Computed values

Within r2SCAN+rVV10, La2Rh3Sn5 (Ibam, no. 72) is found to have a density of 8.72 g/cm³, an energy above competing phases of -10 meV/atom, a cohesive energy of 5.14 eV/atom and a states at Fermi level of 0.47 per eV per atom.
CaMg11Al (C2/m, no. 12) was studied in r2SCAN, where its volume equals 24 Å³ per atom.
Sc3BO6 (Cmc21, no. 36) was studied in r2SCAN+rVV10, where its net moment equals 0.0 μB per atom.
Sc4ZrN5 (C2/m, no. 12) was studied in r2SCAN, where its energy of formation equals -2.2 eV per atom.
Within r2SCAN, Ti2Ta3W (P-1, no. 2) is found to have a net moment of 0.0 μB per atom.
Within r2SCAN, Ga8As7N (F-43m) is found to have a volume of 21 Å³ per atom.
Within HSE06+D3, AlSiCN (P3m1, no. 156) is found to have an energy of formation of -0.9 eV per atom.
Within r2SCAN+rVV10, NaCdBi(210) (Pnma, no. 62) is found to have a surface energy of 0.5 J/m².
wurtzite gallium arsenide was studied in HSE06, where its complexity factor of the holes in HSE06 equals 0.8, its hole mass in HSE06, in the lightest direction equals 0.30 mₑ, its hole mass in HSE06, in the heaviest direction equals 0.83 mₑ, its least vertical distance from the holes' band to the next, near its edge, in HSE06 equals 0.10 eV, its assured complexity factor of the holes in HSE06 equals 0.8 and its assured density-of-states mass of the holes in HSE06 equals 0.33 mₑ.
Within r2SCAN, Al4GeS4 (F-43m, no. 216) is found to have a calculated band gap of 3.2 eV.
Within r2SCAN+rVV10, In2Te (P-3m1, no. 164) is found to have a density of 5.75 g/cm³, an energy above competing phases of 81 meV/atom, a cohesive energy of 2.81 eV/atom and a states at Fermi level of 0.21 per eV per atom. Measurements on In2Te (phase not stated) find a density of 6.47 g/cm³.
Ga2Al4O8(O2) (Pnnm, no. 58) was studied in r2SCAN, where its net moment equals 0.0 μB per atom.
NaTa3O8 (Ibam) was studied in DD-r2SCANH with spin-orbit coupling, where its calculated band gap equals 4.8 eV.
Within r2SCAN, orthorhombic lanthanum ferrite (Pnma, no. 62) is found to have a largest atomic moment of 3.80 μB, a magnetisation of 0.00 T and a lead of parallel spins over the best other order of -311 meV per magnetic atom. Measurements on it find an ordered moment of 4.6 μB (orthorhombic perovskite, for Fe) and a saturation magnetisation of 0.00829 T (orthoferrite (perovskite), 298 K, weak net moment of canted antiferromagnet).
Within r2SCAN, Ti4V7WO28 (R3, no. 146) (remark: the magnetic order is undecided) is found to have a largest atomic moment of 0.09 μB, a magnetisation of 0.01 T and a size of the spin polarisation at Fermi level of 15 %.
Nb3W(PO4)6 (R3) was studied in r2SCAN, where its volume equals 14 Å³ per atom.